Experimentally, LaAlGe (I41md) has a Debye temperature of 436 K (LaPtSi-type tetragonal, calorimetric, heat capacity). PET-OMAD-S (machine-learned potential) predicts that LaAlGe (space group I4₁md, #109) has an elastic modulus C44 of 45.89 GPa, a νH of 0.265, a polycrystalline longitudinal sound velocity of 4.713 km s⁻¹, a S-wave velocity of the polycrystalline material of 2.667 km s⁻¹ and a Debye temperature (elastic) of 310.9 K. PET-OMat-S (machine-learned potential) gives Sc4IrAu (space group P4/mmm) an elastic modulus C44 of 51.09 GPa, a νH of 0.316, a polycrystalline longitudinal sound velocity of 4.040 km s⁻¹, a S-wave velocity of the polycrystalline material of 2.098 km s⁻¹ and a Debye temperature (elastic) of 254.2 K. PET-OMAD-S (machine-learned potential) gives RbIrSe₂ (space group R3̄m, #166) an elastic modulus C44 of 31.76 GPa, a νH of 0.288, a polycrystalline longitudinal sound velocity of 3.765 km s⁻¹, a S-wave velocity of the polycrystalline material of 2.056 km s⁻¹ and a Debye temperature (elastic) of 238.9 K. SevenNet-0 (machine-learned potential) predicts that BeGeN₂ (space group I4̄2d, #122) has an elastic modulus C44 of 167.4 GPa, a νH of 0.254, a polycrystalline longitudinal sound velocity of 8.500 km s⁻¹, a S-wave velocity of the polycrystalline material of 4.883 km s⁻¹ and a Debye temperature (elastic) of 766.1 K. SevenNet-l3i5 (machine-learned potential) gives Ta₃Zr₂CN₄ (space group P3m1, #156) an elastic modulus C44 of 122.9 GPa, a νH of 0.291, a polycrystalline longitudinal sound velocity of 6.698 km s⁻¹, a S-wave velocity of the polycrystalline material of 3.636 km s⁻¹ and a Debye temperature (elastic) of 532.8 K. PET-OMat-S (machine-learned potential) gives TaZrVN₃ (space group P3, #143) an elastic modulus C44 of 129.4 GPa, a νH of 0.272, a polycrystalline longitudinal sound velocity of 6.815 km s⁻¹, a S-wave velocity of the polycrystalline material of 3.813 km s⁻¹ and a Debye temperature (elastic) of 563.9 K. As measured, YVO4 (I41/amd) has a C44 of 48.2 GPa (zircon, 300 K, ultrasonic). As measured, YVO4 (I41/amd) has a Poisson's ratio of 0.33 (single crystal, Nd-doped). DFT (PBEsol) predicts that YVO4 (space group I41/amd) has an elastic modulus C44 of 45.89 GPa, a νH of 0.337, a polycrystalline longitudinal sound velocity of 6.927 km s⁻¹, a S-wave velocity of the polycrystalline material of 3.438 km s⁻¹ and a Debye temperature (elastic) of 486.7 K. HSE06 hybrid DFT predicts that La2GaSi2 (space group P4/mbm) has an elastic modulus C44 of 67.48 GPa, a νH of 0.248, a polycrystalline longitudinal sound velocity of 4.451 km s⁻¹, a S-wave velocity of the polycrystalline material of 2.575 km s⁻¹ and a Debye temperature (elastic) of 294.3 K. PET-MAD-S 1.6 (machine-learned potential) predicts that NbW₃ (space group P4₂/mmc, #131) has an elastic modulus C44 of 84.37 GPa, a νH of 0.298, a polycrystalline longitudinal sound velocity of 4.644 km s⁻¹, a S-wave velocity of the polycrystalline material of 2.492 km s⁻¹ and a Debye temperature (elastic) of 324.5 K. MACE-MPA-0 (machine-learned potential) gives InGa₃P₃Sb (space group R3m, #160) an elastic modulus C44 of 18.43 GPa, a νH of 0.335, an empirically estimated Vickers hardness of 3.250 GPa, a polycrystalline longitudinal sound velocity of 4.323 km s⁻¹, a S-wave velocity of the polycrystalline material of 2.156 km s⁻¹ and a Debye temperature (elastic) of 249.2 K. SevenNet-l3i5 (machine-learned potential) gives Hf₂TaNb₃N₆ (space group R32, #155) an elastic modulus C44 of 119.8 GPa, a νH of 0.295, a polycrystalline longitudinal sound velocity of 6.308 km s⁻¹, a S-wave velocity of the polycrystalline material of 3.404 km s⁻¹ and a Debye temperature (elastic) of 505.9 K. PET-MAD-S 1.6 (machine-learned potential) predicts that Cs₃K₃TeS₂Se₃ (space group R3, #146) has an elastic modulus C44 of 8.93 GPa, a highest Γ-point phonon frequency of the simulation cell of 376.6 cm⁻¹, a νH of 0.278, a polycrystalline longitudinal sound velocity of 2.759 km s⁻¹, a S-wave velocity of the polycrystalline material of 1.531 km s⁻¹ and a Debye temperature (elastic) of 148.3 K.